Crystal & Symmetry & System & Theory & Result & measured \\
\hline
cubic KTO & - & under uniaxial strain of +2.4% in the [001] direction & DFT (r2SCAN) & minimum optical phonon frequency ω_min at the Γ point (imaginary modes negative) -215.0 cm-1; ⟨ε_∞⟩ 4.942; isotropically averaged refractive index n(λ → ∞) 2.223; optical anisotropy Δn (n_e − n_o) 0.018 & unstrained KTaO3 (Pm-3m): electronic permittivity 4.592; unstrained KTaO3 (cubic, Pm-3m): refractive index 2.24 (single crystal, at 623 nm) \\
CaIn2Ge2 & P-3m1 & - & OFR2 & density of states within about 0.2 eV of the Fermi energy 0.119 states/eV per atom & - \\
lanthanum niobate & I41/a & - & DFT-PBEsol & maximum phonon frequency at Γ (simulation cell) 794.4 cm-1 & - \\
Pt2Cu3 & R-3m & +2.4% biaxial strain in the (0001) plane & DFT (LDA) & density of states within about 0.2 eV of the Fermi energy 0.388 states/eV per atom; strain energy per atom 16.64 meV/atom; mean in-plane stress σ_∥ (positive = tensile) 8.265 GPa & - \\
CaScCu2Pb2 & P-3m1 & (0001) biaxial strain, ε = +1% & DFT-PBEsol & density of states within about 0.2 eV of the Fermi energy 0.477 states/eV per atom; mean in-plane stress σ_∥ (positive = tensile) 1.138 GPa & - \\
In2SnS & I-42d & under uniaxial strain of +1.5% in the [110] direction & DFT-PBEsol & strain energy per atom 0.990 meV/atom; tension-positive uniaxial stress 0.693 GPa & - \\
yttrium niobate & Cmmm & - & hybrid DFT (HSE06) & cell volume per atom 13.1 Å3/atom & YNbO4 (C2/c): volume 12.22 Å³/atom (diffraction) \\
NiFe & C2/m & - & DFT (r2SCAN) & density of states within about 0.4 eV of the Fermi energy 0.624 states/eV per atom; spin polarization around the Fermi energy -56.90 %; max. atomic spin moment m_s 2.955 μ_B & Fe0.5Ni0.5 (alloy, Fm-3m): ordered moment 2.54 μB (single crystal, for Fe, 300 K, disordered, neutron scattering) \\
Rb2AgIrCl6 & I4/m & - & DFT (r2SCAN) & compression modulus 35 GPa & - \\
TlPbGaH6 & P3m1 & - & PET-MAD-S 1.6 (machine-learned potential) & cell volume per atom 14.2 Å3/atom & - \\
IrAl7 & Cmmm & - & HSE12 & calculated band-gap energy 0.00 eV & - \\
In3Al2P4Sb & Imm2 & -1.6% uniaxial strain along [100] & hybrid DFT (HSE06) & calculated smallest direct gap 1.214 eV; strain energy per atom 2.084 meV/atom; tension-positive uniaxial stress -1.671 GPa & - \\